DD-r2SCANH predicts that orthorhombic LaYO3 (space group Pnma) (+2.4% biaxial strain in the (001) plane, other dimensions held) has a theoretical energy band gap of 7.20 eV.
HSE06 predicts that the Sr-Mg compound SrMg5 (space group P6/mmm, no. 191) has a theoretical energy band gap of 0.00 eV.
HSE06 gives Y2HfO3 (yttrium hafnium oxide) (space group I4/mmm, no. 139) (using the Y2HfN3 cell parameters) a theoretical energy band gap of 0.00 eV.
HSE06 predicts that K2Te5 (potassium telluride) (space group C2/m, no. 12) has a theoretical energy band gap of 0.68 eV.
r2SCAN0 predicts that Na2LaBiTeS3 (space group Pm) (+1% uniaxial strain along [001]) has a theoretical energy band gap of 3.25 eV.
PBEsol predicts that Lu2CrO6 (space group I-42m) (on the lattice of Lu2MoO6) has a theoretical energy band gap of 2.13 eV.
B1WC predicts that Cd2Hg3Zn3Se8 (cadmium mercury zinc selenide) (space group P3m1, no. 156) (using the Cd2Hg3Zn3S8 cell parameters) has a theoretical energy band gap of 0.91 eV.
M11 predicts that Zn4S2SeTe (space group Cm, no. 8) (using the Sn4S2SeTe cell parameters) has a theoretical energy band gap of 6.58 eV.
HISS predicts that Li2Si (lithium silicide) (space group R-3m, no. 166) has a theoretical energy band gap of 0.00 eV.
HSE06 predicts that the Ti-Mo-Co compound Ti3MoCo2 (space group Fmm2, no. 42) has a theoretical energy band gap of 0.00 eV.
AM05 gives the Mn-In compound MnIn2 (space group P4/mmm, no. 123) a theoretical energy band gap of 0.00 eV.
HSE06 gives SrRu2O6 (strontium ruthenium oxide) (space group P-31m, no. 162) (-4.5% (0001) biaxial strain, out-of-plane dimension fixed) a theoretical energy band gap of 0.23 eV. Experiment gives unstrained SrRu2O6 (P-31m) a band gap of 0.4 eV (single crystal, 10 K, Ru L3 RIXS).
HSE06 predicts that the Mg-Sn compound MgSn3 (space group I4/mmm, no. 139) has a theoretical energy band gap of 0.00 eV.
HSEsol gives CaMgSn2O6 (calcium magnesium tin oxide) (space group R3, no. 146) a theoretical energy band gap of 4.35 eV.
r2SCAN predicts that MgLa2HfO6 (magnesium lanthanum hafnium oxide) (space group R3, no. 146) (remark: doubtful) has a theoretical energy band gap of 4.85 eV.
PBEsol+DMFT gives Cu2Ti4SbP5 (space group Fmm2, no. 42) a theoretical energy band gap of 0.00 eV.
PBEsol+DMFT predicts that rock-salt NbC (space group Fm-3m) (+2.25% uniaxial strain along [111]) has a theoretical energy band gap of 0.00 eV. Experiment gives unstrained NbC (Fm-3m) a band gap of 0 eV (a metal, no gap).
PBEsol gives Pd3PtAg2S6 (space group P-3m1) (at 16 GPa) a theoretical energy band gap of 0.00 eV.
HSE06 predicts that Sr2MnTeO6 (space group Fm-3m, no. 225) (remark: not the ground state) has a theoretical energy band gap of 2.16 eV.
PBEsol gives Ca4As2BrI (space group R-3m) a theoretical energy band gap of 1.34 eV.
HSE06 gives Sn3AsO4F3 (space group R3, no. 146) a theoretical energy band gap of 4.64 eV.
HSE06 gives RbCdSbCl6 (space group P312, no. 149) a theoretical energy band gap of 4.35 eV.
SG4 predicts that FrScS2 (francium scandium sulfide) (space group P63/mmc, no. 194) (using the FrScSe2 cell parameters) has a theoretical energy band gap of 1.65 eV.
HSE06+D3 predicts that SiSSe (space group C2/m, no. 12) ((001) in-plane biaxial strain of -3%) has a theoretical energy band gap of 3.35 eV.